Au5Pu (P6/mmm) was studied in DFT (PBEsol), where its transverse speed of sound in a polycrystal equals 1.480 km/s and its elastic Debye temperature equals 182.7 K. Within DFT (PBEsol), Mn4TaNbO9 (P3c1) (on the lattice of Mg4TaNbO9) is found to have a computed band gap of 0.3 eV. W5Ti4 (P-3m1) was studied in DFT (PBEsol), where its bulk modulus equals 205 GPa. Pt4Pd3Co2 (C2/m) was studied in DFT (PBEsol), where its magnetic moment equals 0.7 μB per atom. GaPtTiLi (F-43m) (fixed LiZrPtGa cell) was studied in hybrid DFT (HSE06), where its computed band gap equals 1.5 eV. V15Fe (Cmmm) (at 16 GPa) was studied in DFT (r2SCAN), where its lattice constant a equals 5.790 Å, its lattice constant b equals 8.186 Å, its lattice constant c equals 8.197 Å, its density equals 7.009 g/cm³, its mean distance to the nearest neighbour equals 2.486 Å and its shortest distance from V to its first shell of neighbours equals 2.453 Å. Within DFT (r2SCAN), Mo2W3Ta2 (R-3m) is found to have a lattice constant a of 4.507 Å, a lattice constant c of 19.46 Å, a density of 16.09 g/cm³ and a mean distance to the nearest neighbour of 2.744 Å. NiRu5 (Cmmm) was studied in HSEsol, where its density of states within about 0.2 eV of the Fermi level equals 0.712 states/eV per atom. Zr2WVC4 (R-3m) was studied in N12, where its density of states within about 0.2 eV of the Fermi level equals 0.378 states/eV per atom. Ga5RhU (P4/mmm) (uniaxially strained by +1.6% along [100]) was studied in DFT (r2SCAN), where its lattice constant c equals 6.682 Å, its density equals 9.185 g/cm³, its mean distance to the nearest neighbour equals 2.651 Å, its shortest distance from U to its first shell of neighbours equals 2.929 Å, its longest distance from U to its first shell of neighbours equals 3.341 Å and its mean transverse strain equals -0.311 %. Measurements on unstrained Ga5RhU (HoGa5Co type, P4/mmm) find a = 4.299, c = 6.8 Å. Ga3AlP2As2 (Cm) was studied in HSE06@PBE, where its computed band gap equals 2.0 eV. Within PBEsol+DMFT, Zn4FeMn (Immm) ([100]–[001] shear strain: +3.38%) is found to have a largest lasting moment of a d shell in the paramagnet of 3.063 μB and a largest instantaneous moment of a d shell of 3.274 μB. Within hybrid DFT (HSE06), Al2Ru (I4/mmm) ((100) in-plane biaxial strain of -1.5%) is found to have a volume of 13 Å³ per atom. Within DFT (PBEsol), CaLaPd2Si4 (Amm2) is found to have a formation energy of -0.8 eV per atom. Within DFT (r2SCAN), Al3CoPtRu (P4mm) (biaxially strained by +3% in the (001) plane, cell otherwise fixed) is found to have a magnetic moment of 0.1 μB per atom. Al3Co3W2 (P4mm) was studied in EAM (force field) (remark: doubtful: it relaxed to a cell whose proportions differ from the given one's by over 8%), where its bulk modulus equals 139 GPa. Within PBEsol0, SiSb4Se7 (P-3m1) (remark: doubtful) is found to have a computed band gap of 0.8 eV. vanadium diselenide (R3m) (under 0.5 GPa) was studied in DFT (r2SCAN), where its largest spin moment on one atom equals 1.116 μB. Ga5FeU (P4/mmm) (uniaxially strained by +3% along [110]) was studied in DFT (PBEsol) (remark: doubtful), where its mean transverse strain equals -0.728 %. Within r²SCAN+SOC, Pt4SSe6Te (P3m1) is found to have a density of states within about 0.4 eV of the Fermi level of 0.257 states/eV per atom. Within rMS-RPBEl, In6P4AsSb (P3m1) ((0001) in-plane biaxial strain of -1%) is found to have a volume of 28 Å³ per atom. Within WC, MnRhPdGa (F-43m) is found to have a density of states within about 0.2 eV of the Fermi level of 0.567 states/eV per atom, a mean Fermi velocity of 4.276 10⁵ m/s, a spin polarisation near the Fermi level of -25.76 % and a largest spin moment on one atom of 3.897 μB. Within DFT (r2SCAN), Cu3Au-type InPt3 (uniaxially strained by -0.8% along [110]) is found to have a volume of 16 Å³ per atom. As measured, unstrained InPt3 (Pm-3m) has a volume of 15.86 Å³/atom (diffraction). Within DFT (PBEsol), wurtzite CdSe (P63mc) (+4.5% shear strain between [11-20] and [0001]) is found to have a computed smallest direct gap of 0.481 eV. As measured, unstrained CdSe (α, P63mc) has a band gap of 1.74 eV (298 K). Within MS0, AlMnNb (P63/mmc) (AFM stacking of FM (0001) layers) is found to have a magnetic moment of 0.0 μB per atom. C10H10Cl4N2Pt (C2/m) (under 6 GPa) was studied in HSE06+D3(BJ), where its electron effective mass equals 1.71 electron masses. Within DFT (r2SCAN), Ni2CuSb (P4/mmm) is found to have a bulk modulus of 164 GPa. Within r²SCAN+D3(BJ), V2TeSe6 (P-31m) is found to have a volume of 23 Å³ per atom. Ni2PdSi6 (I4/mmm) was studied in MS2, where its density of states within about 0.2 eV of the Fermi level equals 0.319 states/eV per atom. Within PBEsol+DMFT, Ti8Sn (I4/mmm) is found to have a largest lasting moment of a d shell in the paramagnet of 0.208 μB, a largest instantaneous moment of a d shell of 1.687 μB and a mass enhancement of the quasiparticles of 1.232. C4H12Br4CuN2 (C2/c) (under 3 GPa) was studied in HSE06+D3, where its computed band gap equals 2.1 eV. C2H6Zn (P21/c) was studied in r²SCAN+D4, where its computed smallest direct gap equals 4.887 eV.